C16H12Cl2CoN8 (P-1): theory against experiment

Volume. Calculations give 11 Å³/atom with r²SCAN+rVV10. Measurements give 11.70 Å³/atom (295 K, diffraction).